Relaxed structures from a DFT study of interstitial Ru in Y3Al5O12 (Ia-3d)

They can include metastable forms and reference structures, such as a clean host or a free molecule. Learned potentials proposed many of the starting structures, and made any amorphous part.

A periodic cell (Al20O48RuY12, charge +4, atomic moments summing to 1.9 μB), relaxed in r2SCAN with forces of up to 0.22 eV/Å left:
81
Lattice="6.0052 6.0052 -6.0052 6.0052 6.0052 6.0052 6.0052 -6.0052 -6.0052" pbc="T T T"
O 11.608 0.79 -10.157
Al 10.829 -0.726 -9.621
O 13.239 2.28 -8.63
O 9.375 1.301 -8.379
Ru 11.304 1.537 -8.245
Al 12.687 3.8 -7.888
O 8.399 3.388 -7.236
O 7.78 -0.372 -6.597
O 6.596 -4.206 -6.432
O 11.346 1.666 -6.386
O 12.672 4.27 -6.264
Al 9.02 -1.513 -6.045
Y 8.934 1.498 -5.962
Al 9.031 4.506 -6.021
Y 14.953 4.5 -5.936
Al 12.001 6.034 -5.934
O 6.595 1.822 -5.651
O 10.234 -0.398 -5.412
O 7.785 5.652 -5.413
O 13.805 6.418 -5.38
O 5.383 4.417 -5.199
O 8.419 -2.654 -4.798
O 14.375 2.572 -4.803
O 9.606 3.363 -4.797
Y 6.067 -2.902 -4.695
Y 11.999 2.999 -4.549
Al 6.069 2.938 -4.446
O 6.322 -0.594 -4.255
O 12.359 0.554 -4.186
O 11.682 5.387 -4.201
O 15.244 4.709 -3.664
O 8.654 1.19 -3.629
O 9.44 7.191 -3.611
O 4.795 2.414 -3.355
O 13.178 8.422 -3.362
O 7.258 3.581 -3.326
Y 4.453 0.098 -3.059
Al 7.45 0.09 -3.093
Al 9.1 8.925 -3.067
Y 10.505 -0.003 -3.023
Al 9.055 2.985 -2.99
Al 14.929 2.951 -2.998
Y 7.671 5.917 -3.04
Al 10.581 5.988 -2.993
Y 13.557 6.003 -2.985
O 10.79 2.334 -2.676
O 13.194 3.596 -2.676
O 5.023 -2.481 -2.6
O 8.26 -1.357 -2.396
O 2.596 1.202 -2.385
O 9.445 4.769 -2.396
O 5.596 5.448 -1.992
O 6.35 0.559 -1.807
O 11.669 6.657 -1.792
Al 11.983 2.997 -1.581
Y 6.053 2.899 -1.468
Y 12.024 8.992 -1.519
O 8.441 2.606 -1.217
O 3.611 3.358 -1.249
O 9.607 8.694 -1.218
O 4.241 -0.376 -0.624
O 10.229 0.312 -0.588
O 7.75 6.333 -0.626
O 11.396 4.228 -0.453
Al 12.066 0.062 -0.092
Al 11.978 6.02 -0.057
Y 3.036 1.493 -0.035
Al 9.04 1.505 0.026
Y 9.02 4.494 -0.021
Al 8.975 7.494 -0.041
Al 6.037 5.904 0.11
O 6.598 4.176 0.339
O 5.38 1.778 0.384
O 10.21 6.383 0.56
O 9.63 2.671 1.242
Al 5.966 3.002 1.502
O 8.665 4.798 2.417
O 4.763 3.651 2.641
Al 8.887 3.046 2.966
Al 7.492 5.973 3.033
O 6.349 5.337 4.243

A periodic cell (Al20O48RuY12, charge +3, atomic moments summing to 1 μB), relaxed in r2SCAN with forces of up to 0.23 eV/Å left:
81
Lattice="6.0052 6.0052 -6.0052 6.0052 6.0052 6.0052 6.0052 -6.0052 -6.0052" pbc="T T T"
O 11.641 0.727 -10.248
Al 10.842 -0.736 -9.636
O 13.246 2.271 -8.642
O 9.347 1.29 -8.387
Ru 11.295 1.498 -8.295
Al 12.635 3.738 -7.849
O 8.407 3.398 -7.234
O 7.786 -0.371 -6.605
O 6.61 -4.201 -6.442
O 11.38 1.702 -6.347
O 12.678 4.29 -6.249
Al 9.012 -1.516 -6.042
Y 8.986 1.498 -5.987
Al 9.038 4.507 -6.016
Y 14.949 4.5 -5.946
Al 12.007 6.052 -5.931
O 6.613 1.817 -5.663
O 10.229 -0.406 -5.41
O 7.795 5.647 -5.418
O 13.808 6.428 -5.372
O 5.373 4.376 -5.233
O 8.414 -2.654 -4.798
O 14.375 2.57 -4.806
O 9.601 3.365 -4.789
Y 6.034 -2.933 -4.649
Y 11.985 2.995 -4.561
Al 6.071 2.919 -4.453
O 6.334 -0.572 -4.264
O 12.361 0.554 -4.174
O 11.678 5.4 -4.2
O 15.251 4.707 -3.675
O 8.658 1.178 -3.618
O 9.438 7.194 -3.614
O 4.795 2.407 -3.358
O 13.176 8.443 -3.36
O 7.26 3.566 -3.336
Al 7.449 0.077 -3.076
Al 9.076 8.926 -3.063
Y 10.51 -0.002 -3.023
Y 4.466 0.062 -3.038
Al 14.933 2.945 -3.005
Al 9.05 2.984 -2.989
Y 7.646 5.926 -3.038
Al 10.575 5.992 -2.99
Y 13.561 6.003 -2.983
O 10.789 2.344 -2.667
O 13.2 3.597 -2.677
O 5.006 -2.398 -2.605
O 8.233 -1.378 -2.377
O 2.608 1.195 -2.388
O 9.438 4.774 -2.395
O 5.602 5.394 -2.007
O 6.354 0.583 -1.798
O 11.668 6.654 -1.788
Al 11.991 3.005 -1.574
Y 6.035 2.93 -1.468
Y 12.025 9 -1.511
O 8.435 2.616 -1.212
O 3.601 3.356 -1.25
O 9.609 8.688 -1.216
O 4.245 -0.363 -0.604
O 10.218 0.311 -0.607
O 7.762 6.333 -0.63
O 11.398 4.225 -0.436
Al 12.064 0.072 -0.074
Y 3.032 1.497 -0.035
Al 9.038 1.507 0.021
Y 9.018 4.498 -0.017
Al 11.991 6.015 -0.049
Al 8.981 7.492 -0.038
Al 6.022 5.954 0.091
O 6.59 4.204 0.343
O 5.385 1.797 0.389
O 10.214 6.381 0.566
O 9.632 2.665 1.24
Al 5.964 3.027 1.505
O 8.659 4.794 2.412
O 4.751 3.657 2.649
Al 8.911 3.044 2.978
Al 7.496 5.971 3.038
O 6.352 5.341 4.251
